Calculated properties

seligmannite PbCuAsS3
functional: BLYP
static dielectric constant: 15.3
experimental value: static permittivity = 40 (seligmannite, 295 K, at 2 GHz)

Na3Sn2ClF6 in R-3c
functional: optB86b-vdW
lattice constant a: 5.732 Å
lattice constant c: 43.014 Å
experimental value: a = 5.741, c = 43.503 Å (296 K, X-ray diffraction)

beryllonite (NaBePO4) in P21/c
functional: r2SCAN0
volume: 10.5 Å³/atom
experimental value: volume = 10.74 Å³/atom (diffraction)

Na2In2SiS6 in Cc, #9, geometry optimized with r2SCAN
functional: PBE0
calculated least direct gap: 4.16 eV
experimental value: band gap = 3.27 eV (monoclinic)